Computed values

| Crystal | Symmetry | Case | Theory | Remark | Result | lab value |
|---|---|---|---|---|---|---|
| ordered Sn0.25Si0.75O2 | #10 | +0.75% uniaxial deformation along [001] | PBEsol | - | V/N 8.9 Å3/atom | - |
| Fe2CoMn | R3m | - | PBE | doubtful | V/N 10.9 Å3/atom | - |
| Zr9Mo4Ni | #194 | - | PBE | - | largest on-site spin moment 0.000 μ_B | - |
| ordered Ta0.5Nb0.5WS2Se2 | #187 | -0.8% isotropic strain within the (0001) plane | optB88-vdW | - | calculated band-gap energy 0.00 eV | - |
| IrSi2 | #225 | uniaxial strain ∥ [001]: +2.4%, transverse dimensions constant | PET-OMAD-S (machine-learned potential) | - | lowest q = 0 optical phonon frequency ν_opt (minus sign if imaginary) 248.8 cm^-1 | - |
| ordered BeZn0.5Cd1.5O3 | #1 | - | PBEsol | doubtful | orientationally averaged effective hole mass (harmonic average) 0.456 m₀ | - |
| ordered GeS0.5Se0.5 | - | 2D slab | r²SCAN | - | calculated band-gap energy 1.27 eV | - |
| WCrN | #129 | uniaxial strain ∥ [110]: +2%, transverse dimensions constant | PBE | - | average nearest-neighbor distance ⟨dNN⟩ 2.062 Å; minimum first-shell distance around Cr 2.024 Å; maximum first-shell bond length around chromium 2.024 Å | - |
| HfTaS2Se2 | #156 | - | r2SCAN+rVV10 | - | density of states N(E) averaged over approximately EF ± 0.2 eV 0.358 states/eV per atom | - |
| VTaN2 | P-3m1 | - | LDA | - | C13 201.1 GPa; C33 873.1 GPa; C44 304.4 GPa; polycrystalline Poisson's ratio ν (Hill average) 0.239; polycrystalline longitudinal sound velocity 7.660 km/s; shear sound speed (polycrystalline) 4.484 km/s | - |
| ordered BaZr0.5Ti0.5O3 | #225 | -1.5% uniaxial deformation along [111] | r²SCAN | doubtful | orientationally averaged effective hole mass (harmonic average) 1.249 m₀ | - |
| BeSiCS | - | 2D slab | HSE06 | - | calculated minimum direct energy gap 2.655 eV | - |
| TaNbN2 | Pm | - | PET-OMAD-S (machine-learned potential) | - | ΔHf -1.36 eV atom⁻¹ | - |
| AlBSb2 | P-4m2 | - | PBEsol | - | theoretical density 5.004 g/cm³; average nearest-neighbor distance ⟨dNN⟩ 2.417 Å; unit-cell parameter a 3.984 Å; lattice constant c 5.882 Å; ⟨dNN⟩ (Sb site, 4-fold coordination) 2.482 Å | - |
| ordered Sn0.4Ge0.6Se0.4Te0.6 | #8 | -3% isotropic strain within the (001) plane | PET-OMAD-S (machine-learned potential) | - | V/N 26.0 Å3/atom | - |
| cubic double perovskite Sr2AlSbO6 | - | - | HSE06@PBE | - | calculated band-gap energy 3.64 eV | - |
| D03 Fe3Ga | - | FM | TPSS | - | net magnetic moment μ 1.50 μB/atom | - |
| rock-salt NaBr | #225 | uniaxial strain ∥ [001]: +3%, transverse dimensions constant | WC | - | calculated band-gap energy 3.87 eV | unstrained NaBr (Fm-3m): band gap 7.7 eV (single crystal) |
| CdInGaO4 | #74 | -2.25% (100) biaxial strain, out-of-plane dimension fixed | HSE06@PBE | - | calculated minimum direct energy gap 2.629 eV | - |
| HfZrO4 | I41/a | - | PBEsol | - | energy per atom referenced to the P-4m2 structure -0.28 meV per atom | - |
| ordered Sn0.5Ge0.5O2 | #119 | -1.2% uniaxial deformation along [001] | PBE | - | total energy per atom referenced to zero strain 0.845 meV per atom; axial stress under uniaxial loading (tensile positive) -1.689 GPa | - |
| Fe7Co | #12 | uniaxial strain ∥ [001]: +3%, transverse dimensions constant | EAM (force field) | - | total energy per atom referenced to zero strain 9.795 meV per atom; axial stress under uniaxial loading (tensile positive) 8.487 GPa | - |
| GaB2P3 | #36 | - | CHGNet 0.3.0 (machine-learned potential) | - | V/N 14.4 Å3/atom | - |
| HfO2 | Pca21 | +1.5% shear strain between [100] and [010] | LAK | - | calculated minimum direct energy gap 5.333 eV | unstrained HfO2 (monoclinic, P21/c): smallest direct gap 5.61 eV (powder, 300 K, diffuse reflectance) |
| ordered SnSe0.5Te0.5 | - | 2D slab | GLLB-SC | doubtful: the k-points may have missed a band edge, or a crossing of bands | orientationally averaged effective hole mass (harmonic average) 0.102 m₀ | - |
| CuIn3 | #123 | at the lattice parameters of AgIn3 | MACE-MPA-0 (machine-learned potential) | without LO-TO splitting | top zone-centre optical mode 105 cm^-1 | - |
| TlNbSe2Te2 | P-6m2 | - | r2SCAN+D3(BJ) | - | density of states N(E) averaged over approximately EF ± 0.2 eV 1.091 states/eV per atom | - |
| TaMoN2 | P-6 | - | PET-OMat-S (machine-learned potential) | - | ΔHf -0.81 eV atom⁻¹ | - |
| ordered W0.75Mo0.25Ge0.75Si1.25 | #8 | -0.8% uniaxial deformation along [001] | PBE | - | maximum first-shell bond length around tungsten 2.725 Å; ⟨ε⊥⟩ 0.117 % | - |
| AlCu | #166 | - | MACE-MPA-0 (machine-learned potential) | - | energy per atom referenced to the P-1 structure 87.62 meV per atom | - |
| SrCr2As2 | #139 | +3.6% uniaxial deformation along [001] | PBEsol | - | net magnetic moment μ 0.00 μB/atom | - |
| ordered NbAs0.5P0.5 | #44 | +2% isotropic strain within the (100) plane | r²SCAN | doubtful: the k-mesh, or the interpolation on it, may be too coarse | average Fermi velocity 3.704 10⁵ m/s | - |